CsCd4As3 (P4/mmm): theory against experiment

### Volume
| source | value | notes |
|---|---|---|
| HSE06 | 28.43 Å³/atom | calculated |
| LDA | 25.72 Å³/atom | calculated |
| SCAN+rVV10 | 27.28 Å³/atom | calculated |
| PET-MAD-S 1.6 (machine-learned potential) | 28.04 Å³/atom | calculated |
| r2SCAN+rVV10 | 27.28 Å³/atom | calculated |
| revPBE | 29.12 Å³/atom | calculated |
| PET-OMAD-S (machine-learned potential) | 26.79 Å³/atom | calculated |
| PBE | 28.96 Å³/atom | calculated |
| MS0 | 28.02 Å³/atom | calculated |
| r²SCAN | 28.1 Å³/atom | calculated |
| PBEsol | 26.66 Å³/atom | calculated |
| lab | 27.29 Å³/atom | 200 K, diffraction |

### Lattice constant a
| source | value | notes |
|---|---|---|
| LDA | 4.424 Å | calculated |
| r²SCAN | 4.536 Å | calculated |
| PBE | 4.582 Å | calculated |
| lab | 4.499 Å | 200 K, diffraction |

### Lattice constant c
| source | value | notes |
|---|---|---|
| PBE | 11.04 Å | calculated |
| r²SCAN | 10.93 Å | calculated |
| LDA | 10.52 Å | calculated |
| lab | 10.787 Å | 200 K, diffraction |